DFT results

## SrSnO3 (space group Imma), Si substituting for Sn, 12.5% Si
HSE06 results
calculated widest gap near the Fermi level: 3.387 eV
calculated gap between filled and empty levels: 3.387 eV
lab value: undoped SrSnO3 (orthorhombic, Pnma): optical gap = 3.88 eV (powder, UV-Vis reflectance)

## LaGe2TaO8 (space group I-4), In substituting for Ge (site 1 of 2), 1 in 4
DD-RSH-CAM results
remark: doubtful
calculated widest gap near the Fermi level: 4.059 eV

## Bi4As2S3 (space group P-3m1), neutral As-on-Bi antisite (As_{Bi}) (3-fold site), supercell of 36 atoms
CAM-B3LYP results
remark: doubtful: the k-mesh, or the interpolation on it, may be too coarse
calculated widest gap near the Fermi level: 2.864 eV
calculated gap between filled and empty levels: 2.864 eV

## K4Ta3BiO12 (space group Im-3m), neutral Ne interstitial, 40-atom cell
HSE12s+SOC results
calculated widest gap near the Fermi level: 2.574 eV
calculated gap between filled and empty levels: 2.574 eV

## Ge3SiC4 (space group P-6m2), neutral Ge self-interstitial (Ge_{i}), supercell of 32 atoms
PBEsol+D3 results
calculated widest gap near the Fermi level: 0.301 eV
calculated gap between filled and empty levels: 0.000 eV

## cubic barium stannate (space group Pm-3m)
HISS results
calculated widest gap near the Fermi level: 3.696 eV
calculated gap between filled and empty levels: 3.696 eV
lab value: band gap = 2.95 eV (cubic perovskite, single crystal, optical transmission)

## Zn2Hg3CdS6 (space group P3m1)
HSE06 results
calculated widest gap near the Fermi level: 1.256 eV
calculated gap between filled and empty levels: 1.256 eV

## KPdH (space group Cmcm)
PBEsol results
calculated widest gap near the Fermi level: 0.752 eV
calculated gap between filled and empty levels: 0.752 eV